DFT results

Task: estimate the GGA-PBEsol result for YLu3Ni4Sb4 (P-43m).
Answer: volume per atom 19.9 Å3/atom

Q: What does PET-OMat-S+D3(BJ) (machine-learned potential) give for B3 ZnO (under 5 GPa pressure)?
A: The volume per atom is 11.7 Å3/atom.
In the lab, ZnO (P63mc) at ambient pressure shows a volume of 11.90 Å³/atom (293 K, diffraction).

Q: What does GGA-PBEsol give for EuGe2-type CaSi2?
A: The volume per atom is 20.8 Å3/atom.
Experiment gives it a volume of 22.25 Å³/atom (diffraction).

Q: What does GGA-PBEsol give for Ga3Ni2 (P-3m1)?
A: The volume per atom is 13.5 Å3/atom.
Experimentally, Ga3Ni2 (P-3m1) has a volume of 13.89 Å³/atom (diffraction).

Task: estimate the r2SCAN meta-GGA result for TiN.
Answer: volume per atom 9.5 Å3/atom
Experimentally, it has a volume of 9.49 Å³/atom (diffraction).

Task: estimate the LAK result for LiAg2Al (Fm-3m).
Answer: volume per atom 16.6 Å3/atom
Measurements on LiAg2Al (Fm-3m) find a volume of 15.74 Å³/atom (diffraction).

Q: What does r2SCAN meta-GGA give for W3Ni (Pm-3m)?
A: The volume per atom is 14.6 Å3/atom.

Task: estimate the GGA-PBE result for HfTaB4 (Pmmm).
Answer: volume per atom 9.6 Å3/atom

Task: estimate the GGA-PBEsol result for alpha-Sn (Fd-3m) ((001) plane strained biaxially by +1.5%).
Answer: volume per atom 35.5 Å3/atom
In the lab, unstrained Sn (Fd-3m) shows a volume of 34.19 Å³/atom (diffraction).

Task: estimate the r2SCAN meta-GGA result for cubic V3Si (under 6 GPa pressure).
Answer: volume per atom 12.4 Å3/atom
In the lab, V3Si (Pm-3n) at ambient pressure shows a volume of 13.15 Å³/atom (diffraction).

Task: estimate the GGA-PBEsol result for Li3AgCl4 (Pm-3m).
Answer: volume per atom 18.0 Å3/atom

Task: estimate the GGA-PBEsol result for CdZn2S2Te (P3m1).
Answer: volume per atom 23.9 Å3/atom

Q: What does MACE-MPA-0 (machine-learned potential) give for A15 V3Pt?
A: The volume per atom is 13.9 Å3/atom.
Experiment gives it a volume of 13.89 Å³/atom (diffraction).

Q: What does MACE-MPA-0 (machine-learned potential) give for TiCl2 (Fm-3m)?
A: The volume per atom is 19.9 Å3/atom.

Q: What does BLYP give for rock-salt YS (Fm-3m)?
A: The volume per atom is 22.2 Å3/atom.
In the lab, it shows a volume of 20.65 Å³/atom (diffraction).

Task: estimate the GGA-PBEsol result for Rb (Im-3m) (at 6 GPa).
Answer: volume per atom 44.6 Å3/atom
In the lab, Rb (Im-3m) at ambient pressure shows a volume of 88.14 Å³/atom (77 K, diffraction).

Task: estimate the Stillinger-Weber (force field) result for zinc-blende CdS ((001) plane strained biaxially by +3%).
Answer: volume per atom 25.8 Å3/atom
Experiment gives unstrained CdS (F-43m) a volume of 24.81 Å³/atom (diffraction).

Q: What does PET-OMAD-S (machine-learned potential) give for hcp Re (P63/mmc) (at 6 GPa)?
A: The volume per atom is 14.3 Å3/atom.
In experiments on Re (P63/mmc) at ambient pressure, the volume is 14.71 Å³/atom (diffraction).

Task: estimate the revPBE result for HfSiC2 (P3m1) ((0001) plane strained biaxially by -0.8%).
Answer: volume per atom 13.5 Å3/atom

Q: What does DFT-LDA give for double perovskite Ba2MgWO6 (Fm-3m)?
A: The volume per atom is 12.8 Å3/atom.
Experiment gives it a volume of 13.35 Å³/atom (diffraction).

Q: What does PET-OMat-S (machine-learned potential) give for B2NP (P3m1) (at 3 GPa)?
A: The volume per atom is 8.7 Å3/atom.

Q: What does RPBE give for ordered Sn0.5Ge0.5S0.5Se0.5 (R3m)?
A: The volume per atom is 26.5 Å3/atom.

Task: estimate the GGA-PBEsol result for K2Te (Fm-3m).
Answer: volume per atom 43.7 Å3/atom
Measurements on it find a volume of 46.50 Å³/atom (diffraction).

Task: estimate the PET-MAD-S 1.6+D3(BJ) (machine-learned potential) result for c-BP (under uniaxial strain of +2.4% in the [001] direction).
Answer: volume per atom 11.7 Å3/atom
In experiments on unstrained BP (F-43m), the volume is 11.77 Å³/atom (diffraction).

Q: What does DFT-LDA give for hcp Tc (P63/mmc)?
A: The volume per atom is 13.7 Å3/atom.
As measured, Tc (P63/mmc) has a volume of 14.30 Å³/atom (diffraction).

Q: What does GGA-PBEsol give for GaSb ((001) plane strained biaxially by -2%)?
A: The volume per atom is 27.8 Å3/atom.

Task: estimate the GGA-PBEsol result for AuCu2 (Fd-3m).
Answer: volume per atom 13.2 Å3/atom

Task: estimate the DFT-LDA result for In2GaAsSb2 (I-4m2).
Answer: volume per atom 29.7 Å3/atom

Task: estimate the GGA-PBEsol result for δ-TiH2.
Answer: volume per atom 7.0 Å3/atom
In the lab, TiH2 (Fm-3m) shows a volume of 7.25 Å³/atom (diffraction).

Q: What does PET-MAD-S 1.6 (machine-learned potential) give for fcc Ir (Fm-3m) (+1.5% biaxial strain in the (001) plane)?
A: The volume per atom is 14.6 Å3/atom.
Experimentally, unstrained Ir (Fm-3m) has a volume of 14.15 Å³/atom (diffraction).

Q: What does rev-vdW-DF2 give for La3PbTe4 (Pm-3m)?
A: The volume per atom is 34.8 Å3/atom.

Q: What does DFT-LDA give for CdSe (Cmc21)?
A: The volume per atom is 27.0 Å3/atom.
As measured, CdSe (P63mc) has a volume of 28.05 Å³/atom (diffraction).